{"compound": "CaMg5As4 (calcium magnesium arsenide)", "space_group": "P-3m1, no. 164", "system": "+2% biaxial strain in the (0001) plane", "method": "LDA", "volume [Å³ per atom]": 22}
{"compound": "GeP3Zr2", "space_group": "P-4m2, no. 115", "method": "PBEsol", "density of states within about 0.2 eV of the Fermi level [states/eV per atom]": 0.295}
{"compound": "RhCo6Pd intermetallic", "space_group": "P-6m2, no. 187", "method": "PBEsol", "net moment [μB per atom]": 1.4}
{"compound": "IrAg2CuAl4 intermetallic", "space_group": "P3m1, no. 156", "method": "vdW-DF", "density of states within about 0.2 eV of the Fermi level [states/eV per atom]": 0.224}
{"compound": "Br3ClGe4O4Zn2", "space_group": "P1, no. 1", "system": "at 2 GPa", "method": "GW (G0W0 from HSE06)", "calculated band gap [eV]": 3.7}
{"compound": "BrCl3W", "space_group": "C2/m, no. 12", "system": "at 1.5 GPa", "method": "PBE0", "calculated band gap [eV]": 1.7}
{"compound": "MnFe4Pd2Ni", "space_group": "P4/mmm", "system": "-1.2% uniaxial strain along [100]", "method": "PBEsol+DMFT", "largest lasting moment of a d shell in the paramagnet [μB]": 3.333, "largest instantaneous moment of a d shell [μB]": 3.560}
{"compound": "CoPt6Fe5 intermetallic", "space_group": "Cmmm, no. 65", "system": "at 7.5 GPa", "method": "PBEsol", "density of states within about 0.4 eV of the Fermi level [states/eV per atom]": 0.839, "spin polarisation near the Fermi level [%]": -32.46, "largest spin moment on one atom [μB]": 2.871}
{"compound": "CuNbMo14", "space_group": "Cmmm", "method": "PBEsol", "calculated band gap [eV]": 0.0}
{"compound": "AlGaN2 (aluminum gallium nitride)", "space_group": "P3m1, no. 156", "system": "P3m1 order with 12% unlike pairs", "method": "r²SCAN+D3(BJ)", "remark": "doubtful: it includes the strain energy of another functional's geometry", "energy relative to the P3m1 order with 25% unlike pairs [meV/atom]": -0.640}
{"compound": "La3AuO6", "space_group": "P2/m", "method": "PBEsol", "elastic Debye temperature [K]": 334.0}
{"compound": "Ta2Re4W intermetallic", "space_group": "C2/m, no. 12", "method": "r2SCAN", "energy of formation [eV per atom]": -0.1}
{"compound": "Tl2MnF4 (thallium manganese fluoride)", "space_group": "I4/mmm, no. 139", "method": "r2SCAN", "volume [Å³ per atom]": 17}
{"compound": "As2Lu3Se", "space_group": "P-3m1, no. 164", "method": "SCAN", "density of states within about 0.2 eV of the Fermi level [states/eV per atom]": 0.227}
{"compound": "NiSn2Bi intermetallic", "space_group": "P21/m, no. 11", "method": "PET-OMat-S (machine-learned potential)", "remark": "doubtful", "volume [Å³ per atom]": 23}
{"compound": "LiPbBr3", "space_group": "Pm-3m", "method": "GW (G0W0 from r²SCAN)", "calculated band gap [eV]": 2.8}
{"compound": "GaS2 (gallium sulfide)", "space_group": "P-1, no. 2", "method": "r²SCAN+D3(BJ)", "volume [Å³ per atom]": 22}
{"compound": "Hg2Se2Te5Zn5", "space_group": "R3m, no. 160", "method": "optB88-vdW", "energy of formation [eV per atom]": -0.4}
{"compound": "α-Bi2O5Se", "space_group": "Aem2, no. 39", "method": "r²SCAN+D3(BJ)", "volume [Å³ per atom]": 16, "experiment": "volume 15.91 Å³/atom (293 K, diffraction)"}
{"compound": "ZrPt7 intermetallic", "space_group": "Fm-3m, no. 225", "system": "+1.5% uniaxial strain along [111]", "method": "MACE-MPA-0 (machine-learned potential)", "volume [Å³ per atom]": 16}
{"compound": "C9H11ClN2O", "space_group": "P-1", "method": "HSE06+D3", "longest distance from O to its first shell of neighbours [Å]": 0.980}
{"compound": "O8Si3Sn", "space_group": "C2, no. 5", "method": "r2SCAN", "volume [Å³ per atom]": 16}
{"compound": "MoAu4", "space_group": "I4/mmm", "method": "HSE06", "energy of formation [eV per atom]": 0.2}
{"compound": "Ru4CoAu4 intermetallic", "space_group": "I4/mmm, no. 139", "system": "-1.2% biaxial strain in the (100) plane", "method": "PBEsol", "lattice constant c [Å]": 3.760, "density [g/cm³]": 15.82, "mean distance to the nearest neighbour [Å]": 2.630, "shortest distance from Co to its first shell of neighbours [Å]": 2.704, "longest distance from Co to its first shell of neighbours [Å]": 2.966, "strain normal to the (100) plane [%]": 1.427}
{"compound": "AsPbSc4Te2", "space_group": "P2/m, no. 10", "method": "PBEsol", "remark": "without LO-TO splitting", "top optical phonon [cm⁻¹]": 236}
{"compound": "YScIn2N4 (yttrium scandium indium nitride)", "space_group": "I-4m2, no. 119", "system": "on the lattice of YScGa2N4", "method": "PBEsol", "onset of strong absorption (10 per μm) [eV]": 2.939, "reflectance at 589 nm [%]": 27.90, "refractive index at 589 nm": 3.239, "extinction coefficient at 589 nm": 0.001, "refractive index at 193 nm": 2.196, "extinction coefficient at 193 nm": 2.022}
{"compound": "TaV3B4 (tantalum vanadium boride)", "space_group": "Cm, no. 8", "system": "Imm2 order", "method": "LDA", "calculated band gap [eV]": 0.0}
{"compound": "RbKCdO2 (rubidium potassium cadmium oxide)", "space_group": "I4mm, no. 107", "system": "+1.5% biaxial strain in the (001) plane", "method": "HSE06", "calculated band gap [eV]": 3.0}
{"compound": "Pt2FePd", "space_group": "Imm2", "method": "HSE06", "density of states within about 0.2 eV of the Fermi level [states/eV per atom]": 0.392, "spin polarisation near the Fermi level [%]": -36.13, "largest spin moment on one atom [μB]": 3.689}
{"compound": "BaO8Se2Sr", "space_group": "P-3m1, no. 164", "method": "HSE06", "calculated smallest direct gap [eV]": 6.019}
{"compound": "YLa2O4Cl", "space_group": "P4/mmm", "method": "SOGGA", "mean electron mass [electron masses]": 0.60}
{"compound": "BCuSSe", "space_group": "Cc, no. 9", "method": "PBEsol", "extinction coefficient at 193 nm": 1.831}